Calculated properties

Zr3NbS8 (R-3m), two-dimensional (2D) nanosheet, 1L / rVV10 / work function φ 5.5 eV
L12 NbRu3 (Pm-3m), Lu substituting for Nb, 1 in 8 / optB88-vdW / density of states N(E) averaged over approximately EF ± 0.4 eV 1.163 states/eV per atom
åkermanite-type Ba2CoGe2O7, neutral V_O center (next to 1 Co and 1 Ge), 24-atom supercell / RS-DDH / calculated widest DOS gap near the Fermi level EF 4.676 eV / calculated occupied-unoccupied gap 4.676 eV / total magnetic moment per cell 6 μB / maximum local spin moment 2.619 μB
Ti3Fe2In (P4/mmm) / BEEF-vdW / density of states N(E) averaged over approximately EF ± 0.4 eV 0.753 states/eV per atom
Ru2Ni3Cu2 (R-3m) / DFT-r2SCAN / density of states N(E) averaged over approximately EF ± 0.2 eV 1.011 states/eV per atom / spin polarization around the Fermi energy -38.51 % / maximum local spin moment 0.826 μB
AuInCr4S8 (F-43m), neutral In_Cr center, supercell size: 28 atoms, reference: pure elements / AM05 (remark: doubtful: it includes the strain energy of another functional's geometry) / formation energy 0.4 eV
IrPdZnSn (I-4m2) / DFT (LDA) (remark: doubtful: it includes the strain energy of another functional's geometry) / formation energy per atom -0.3 eV/atom
ZnAs2 (P43212) / HSEsol / calculated lowest direct bandgap 1.685 eV [experimental value: ZnAs2 (monoclinic, P21/c): band gap 1.05 eV (exciton optical spectroscopy)]
Zr4NbPd3 (P4/mmm) / SG4 / calculated band gap 0.0 eV
3R-MoS2, As_Mo center, 1/16 substitution / DFT-PBEsol (remark: doubtful: it includes the strain energy of another functional's geometry) / substitution energy E_sub 5.5 eV
PtPd8Zn2 (C2/m), (100) surface, 13.4 Å film / DFT-PBEsol / work function φ 4.8 eV
ordered CsK0.5Rb0.5TeSe2 (Cm) / SCAN (remark: doubtful: it includes the strain energy of another functional's geometry) / formation energy per atom -1.0 eV/atom
Ta4IrC2 (Cmcm) / DFT-r2SCAN / density of states N(E) averaged over approximately EF ± 0.4 eV 0.463 states/eV per atom
RuCd2C6N6 (P-31m), Se_N center, 1/18 substitution / AM05 / total magnetic moment per cell 1 μB / maximum local spin moment 0.312 μB
NiAuIn4 (P4/mmm), neutral V_Ni center, supercell size: 24 atoms, reference: pure elements / AM05 (remark: doubtful: it includes the strain energy of another functional's geometry) / formation energy 0.7 eV
rock-salt SrO (Fm-3m) / revTPSS / calculated widest DOS gap near the Fermi level EF 3.265 eV / calculated occupied-unoccupied gap 3.265 eV [experimental value: band gap 5.8 eV]
RhNi7 (Fm-3m) / DFT-HSE06 (remark: doubtful: the cells may be in different spin or electronic states, so their differences needn't come from the stated change) / density of states N(E) averaged over approximately EF ± 0.4 eV 0.370 states/eV per atom / spin polarization around the Fermi energy -45.73 % / maximum local spin moment 1.159 μB
RuNi2Cu(11-20) surface (P-6m2), 7.7 Å thick film / DFT (LDA) / work function φ 4.9 eV
InGa5N3As3 (P3m1), C substituting for N (site 1 of 3), 1 in 12 / DFT (LDA) / maximum local spin moment 0.056 μB
FeCoNi2(11-20) surface (P-3m1), 4.9 Å thick film / DFT-HSE06 (remark: doubtful: it includes the strain energy of another functional's geometry) / surface energy per unit area 1.6 J/m²
Cs2ThBr5I (I4mm) / DFT-HSE06 / calculated widest DOS gap near the Fermi level EF 4.859 eV / calculated occupied-unoccupied gap 4.859 eV
BaFeCoP2 (I-4m2), neutral V_Ba center, supercell size: 25 atoms, reference: pure elements / TM (remark: doubtful: it includes the strain energy of another functional's geometry) / formation energy 2.9 eV
ScAu5 (C2/m), (010) surface, 4.1 Å film / DFT-HSE06 / work function φ 4.6 eV
MnPt2Se6, neutral Se_Pt center in a sheet, supercell size: 27 atoms, reference: pure elements / DFT-HSE06 (remark: doubtful: it includes the strain energy of another functional's geometry) / formation energy 2.4 eV
Ca2Pd3Ga (R-3m) / WC / density of states N(E) averaged over approximately EF ± 0.4 eV 0.388 states/eV per atom
Ta4Ni3 (Cmmm), neutral Ta vacancy (14-fold site), 28-atom cell / DFT-PBEsol / density of states N(E) averaged over approximately EF ± 0.4 eV 0.937 states/eV per atom
LaAs2(001) surface (P21/c), 20.3 Å thick film / DFT-PBEsol / surface energy per unit area 1.0 J/m²
Ba2Zn, (110) thin film, approximately 12 Å thick, with Hf on the outermost Ba sites / DFT-PBEsol / density of states N(E) averaged over approximately EF ± 0.2 eV 1.143 states/eV per atom
NaCl-type MnN, F_N center, 1/16 substitution / PBEsol+DMFT (remark: not the ground state) / maximum dynamically screened moment of a d shell in the paramagnetic state 3.992 μB / highest instantaneous on-site magnetic moment of the d electrons 4.130 μB
rhombohedral LaNiO3, Be_Ni center, 12.5% Be doping / PBEsol+DMFT (remark: doubtful: the result may owe much to the strain of another method's geometry) / maximum dynamically screened moment of a d shell in the paramagnetic state 1.508 μB / highest instantaneous on-site magnetic moment of the d electrons 1.694 μB
Ba2Ag4Bi3Sb (C222), Mn_Bi center (5-fold site), 1/9 substitution / DFT-PBEsol / density of states N(E) averaged over approximately EF ± 0.4 eV 0.357 states/eV per atom / spin polarization around the Fermi energy -8.79 % / total magnetic moment per cell 4.733 μB / maximum local spin moment 4.182 μB
Au4Ag3In2(100) surface (C2/m), 8.8 Å thick film / DFT-PBEsol (remark: doubtful) / density of states N(E) averaged over approximately EF ± 0.2 eV 0.311 states/eV per atom